Calculated properties

1. Mo2P2O7 (space group C2/c): r2SCAN+U mean atomic volume 14 A^3/atom
2. Ba4SrAs4 (space group Cmce): r²SCAN mean atomic volume 34 A^3/atom
3. RbAg(OH)4 (space group C2/m): r2SCAN+rVV10 mean atomic volume 11 A^3/atom
4. CaMgSi (space group P4/nmm): r²SCAN mean atomic volume 23 A^3/atom [measured: CaMgSi (Pnma): volume 22.68 Å³/atom (100 K, diffraction)]
5. CaNiBN (space group P4/nmm): r2SCAN+rVV10 mean atomic volume 12 A^3/atom
6. NbGa2 (space group Cmmm): r²SCAN mean atomic volume 16 A^3/atom
7. AuBe7Si (space group P-3m1): r²SCAN mean atomic volume 10 A^3/atom
8. Mg4Ag11Be (space group P4mm): r²SCAN mean atomic volume 17 A^3/atom